DFT results

Pd2 Se3 Sn1 Te3 (No. 8), neutral Pd_Se (next to 3 Pd), supercell size: 27 atoms, reference: pure elements by r2SCAN (remark: doubtful: it includes the strain energy of another functional's geometry) => E_form -0.16 eV
Sr2Ir2Si (C2/c), (010) surface, 9.2 Å film by PBEsol => surface energy per unit area 1.21 J m-2
Ba2 Ca1 Se4 Sr1 (No. 10), neutral Ba_i, 32-site supercell by PBEsol+D3 (remark: doubtful: the moment doesn't fit the electron count, so bands are partly filled on this k-mesh) => total magnetization of the cell 0.725 μ_B, maximum local spin moment 0.035 μ_B
Cu2 Nb1 (No. 194), (10-10) face, 8.4 Å slab by r2SCAN => workfunction 4.12 eV
Co2 Ta1 V3 (No. 42) by r2SCAN => formation energy per atom -0.04 eV/atom
Ca2 In1 Zn2 (No. 127), neutral O_i, 30-site supercell by LDA => density of states N(E) averaged over approximately EF ± 0.4 eV 0.555 states/eV per atom
N2 Ta1 Y1 (No. 62), Bi_Y, sublattice concentration 1/8 by TASK => density of states N(E) averaged over approximately EF ± 0.4 eV 0.165 states/eV per atom
tantalum(III) nitride (TaN) (No. 189), Co_Ta (6-fold site), sublattice concentration 1/18 by r2SCAN (remark: doubtful: a label or description may not fit the structure that was computed) => average nearest-neighbor distance at the 6-coordinate dopant site 2.206 Å
Ag2 Cu1 Sn1 Te4 (No. 121), (100) face, 12.2 Å slab by r2SCAN => workfunction 4.89 eV
K2CN2 (C2/m) by PET-MAD-S 1.6 (machine-learned potential) => volume per atom 17.9 Å³ per atom
La2 Mn2 O3 Se2 (No. 139), (100) face, 8.1 Å slab by WC (remark: not the ground state) => net spin moment 0.83 μB per atom
Ge1 Si1 (No. 51), (100) face, slab thickness 7.8 Å, H-passivated by HSE06 => theoretical band gap 1.69 eV [observed: Si0.5Ge0.5 (alloy, amorphous): optical gap 1.43 eV (film, hydrogenated a-Si,Ge:H, about 50 at.% Ge, magnetron sputtered, Tauc plot)]
VNi2Ga (P4/mmm) by r2SCAN => volume per atom 11.8 Å³ per atom [observed: VNi2Ga (Fm-3m): volume 12.23 Å³/atom (diffraction)]
Mg2Cd3Te5 (Cm), V substituting for Cd (site 1 of 2), 1 in 9 by PBEsol => total magnetization of the cell 3 μ_B, maximum local spin moment 2.531 μ_B
K1 S1 Sc1 Se1 (No. 12) by PBEsol => vt (polycrystal) 2.971 km/s, elastic-constant Debye temperature TD 341.1 K
Ag1 Au3 Ca4 Pb8 (No. 121) by BEEF-vdW (remark: doubtful: it includes the strain energy of another functional's geometry) => formation energy per atom -0.33 eV/atom
Ca1 Mg2 Rh1 (No. 62), (010) face, 11.7 Å slab by optPBE-vdW (remark: doubtful: it includes the strain energy of another functional's geometry) => surface energy per unit area 0.85 J m-2
H5 Pt1 Rb3 (No. 127), Au_Pt, sublattice concentration 1/4 by r²SCANh => theoretical widest band gap in the vicinity of the Fermi level 2.596 eV, theoretical highest occupied to lowest unoccupied eigenvalue gap 0.893 eV, total magnetization of the cell 1 μ_B, maximum local spin moment 0.032 μ_B
Sb1 Sc5 Te4 (No. 87), neutral C_i, supercell size: 30 atoms, reference: pure elements by PBEsol => E_form 1.95 eV
KInBr3 (P-3), rubidium-on-potassium substitution (9-fold site), 1 in 8 by r2SCAN => substitutional energy -0.12 eV
As5 Hf1 La4 (No. 79), (110) face, 13.3 Å slab by r²SCAN+SOC => density of states N(E) averaged over approximately EF ± 0.2 eV 0.253 states/eV per atom
Ta4NbMo2C7 (Cm), neutral Mo-on-Ta antisite (site 3 of 4), 42-atom cell by PBEsol => density of states N(E) averaged over approximately EF ± 0.4 eV 0.395 states/eV per atom
La1 N2 V1 (No. 152) by PBEsol+DMFT => theoretical band gap 0.00 eV
BaNb2O6 (Pbam), (100) surface, 12.1 Å film by HSE06 => mean nearest-neighbor separation 1.970 Å, film thickness t from the outermost nuclear positions 11.33 Å, separation of the closest pair of atoms 1.784 Å
Fe1 Ga2 Mn1 Pt2 Ti2 (No. 115), Cr_Mn, sublattice concentration 1/4 by PBEsol => density of states N(E) averaged over approximately EF ± 0.4 eV 0.456 states/eV per atom, spin polarisation of the electronic states near the Fermi level 22.57 %, total magnetization of the cell 3.163 μ_B, maximum local spin moment 1.243 μ_B
Cr3Si-type V3Au by TASK (remark: doubtful: the cells may be in different spin or electronic states, so their differences needn't come from the stated change) => density of states N(E) averaged over approximately EF ± 0.4 eV 1.251 states/eV per atom
C1 N3 Ta2 V2 (No. 156), (11-20) face, 4.7 Å slab by HSE12 => density of states N(E) averaged over approximately EF ± 0.2 eV 0.158 states/eV per atom
Al6 Ga4 Hf1 Ti1 (No. 121) by PBEsol (remark: doubtful: the cell and its end members may not have kept one structure) => energy of mixing ΔE_mix (reference states: HfGa2Al3 and TiGa2Al3, both in space group P-4m2) 5.652 meV atom⁻¹
BaAuIn2Ge (I4mm), (100) surface, 9.3 Å film by r²SCAN+SOC => surface energy per unit area 0.69 J m-2
Al8 Cu7 Ir1 O16 (No. 10), two widely spaced dopants by Hartree-Fock (remark: doubtful: the cells may be in different spin or electronic states, so their differences needn't come from the stated change) => maximum local spin moment 1.109 μ_B
Co1 Cu2 Sc3 (No. 65), neutral v_Sc (8-fold site), 24-site supercell by r2SCAN => density of states N(E) averaged over approximately EF ± 0.4 eV 0.738 states/eV per atom, spin polarisation of the electronic states near the Fermi level -3.88 %, total magnetization of the cell 0.828 μ_B, maximum local spin moment 1.115 μ_B
As1 S2 Y3 (No. 71) by vdW-DF3-opt2 => density of states N(E) averaged over approximately EF ± 0.4 eV 0.381 states/eV per atom